Computed values

Q: What does DFT-HSE06 give for orthorhombic Ca2Sn3 [Immm]?
A: The computed E_gap is 0.00 eV.

Q: What does DFT-PBEsol give for orthorhombic CaCl2O4Sb2Sr [Amm2]?
A: The computed E_gap is 3.19 eV.

Q: What does DFT-HSE06 give for tetragonal CaLa2PtSr [P4/mmm]?
A: The computed E_gap is 0.00 eV.

Q: What does mBEEF give for orthorhombic AgAuIn2 [Amm2] (keeping the AgZnIn2 lattice)?
A: The computed E_gap is 0.00 eV.

Q: What does sX-LDA give for tetragonal CuHfZr2 [P4/mmm] (+1.6% biaxial strain parallel to (001))?
A: The computed E_gap is 0.00 eV.

Task: estimate the HSE12s result for tetragonal CaCl8Sr3 [I4/mmm].
Answer: computed E_gap 6.62 eV

Q: What does WC give for Y2SSe2 [Immm] (-3% biaxial strain in the (100) plane)?
A: The computed E_gap is 0.87 eV.

Task: estimate the AM05 result for monoclinic Cu2Fe2STe3 [C2] (remark: not the ground state).
Answer: computed E_gap 0.00 eV

Q: What does DFT-HSE06 give for hexagonal La2LuO6Y [P-6m2]?
A: The computed E_gap is 3.19 eV.

Task: estimate the GW (G₀W₀@PBE) result for Ag2HgSiS3Se [Cm].
Answer: computed E_gap 0.98 eV

Task: estimate the DSH result for trigonal Hf2SSe5Zr [P3m1] (P = 1 GPa).
Answer: computed E_gap 1.10 eV

Q: What does DFT-HSE06 give for SnHg3ZnS5 [R3m]?
A: The computed E_gap is 0.86 eV.

Task: estimate the GAM result for trigonal Be7HgS5Se3 [P3m1].
Answer: computed E_gap 1.36 eV

Task: estimate the DFT-HSE06 result for tetragonal AlCSnY2 [P4/mmm].
Answer: computed E_gap 0.00 eV

Task: estimate the DFT-HSE06 result for orthorhombic Ag3La2Pt4Zn [C222].
Answer: computed E_gap 0.00 eV

Q: What does DD-RSH-CAM give for orthorhombic FrI4Rb3 [Cmmm]?
A: The computed E_gap is 6.40 eV.

Q: What does DD-RSH-CAM+SOC give for triclinic CaO5PbZr [P-1] (+2.4% strain along [100], no Poisson relaxation)?
A: The computed E_gap is 3.90 eV.

Task: estimate the DFT-r2SCAN result for tetragonal CuRh5 [P4/mmm] (P = 16 GPa).
Answer: computed E_gap 0.00 eV

Q: What does DFT-HSE06 give for Ga4PAsSb2 [Amm2]?
A: The computed E_gap is 0.73 eV.

Task: estimate the DFT (LDA) result for tetragonal PtRu2 [I4/mmm].
Answer: computed E_gap 0.00 eV

Q: What does RS-DDH give for rhombohedral HgMgS2 [R-3m]?
A: The computed E_gap is 2.93 eV.

Q: What does DFT-HSE06 give for hexagonal Ca3O9SrTa2 [P63/m]?
A: The computed E_gap is 6.23 eV.

Q: What does rSCAN give for B1 CdS (+3% biaxial strain parallel to (111))?
A: The computed E_gap is 0.46 eV.
When unstrained CdS (β) is measured, the band gap is 2.5 eV (single crystal).

Task: estimate the DFT-r2SCAN result for full-Heusler CrFe2Ga.
Answer: computed E_gap 0.00 eV

Task: estimate the DFT-r2SCAN result for Cs4AgI3 [Cmmm].
Answer: computed E_gap 2.46 eV

Task: estimate the DD-RSH-CAM result for trigonal AlGa2N3 [P3m1] (+3% [0001] uniaxial strain).
Answer: computed E_gap 3.81 eV
In the lab, AlGa2N3 (alloy, P63mc) shows a band gap of 4.09 eV (film, photoluminescence peak).

Q: What does HSE12 give for In4Sn [C2/m]?
A: The computed E_gap is 0.00 eV.

Task: estimate the HISS result for Ti3Ag4 [I4/mmm].
Answer: computed E_gap 0.00 eV

Q: What does DFT-HSE06 give for tetragonal CaPPd2Si [I4mm] (keeping the CaPd2PAs lattice)?
A: The computed E_gap is 0.00 eV.

Task: estimate the WC result for Mg2SSe [R-3m] (-1% biaxial strain in the (0001) plane).
Answer: computed E_gap 1.93 eV

Task: estimate the DFT-HSE06 result for RuCu5 [R32].
Answer: computed E_gap 0.00 eV

Task: estimate the GW (G₀W₀@r2SCAN) result for tetragonal O4SnZr [P-421m] (superlattice with 2/2 periodicity).
Answer: computed E_gap 4.59 eV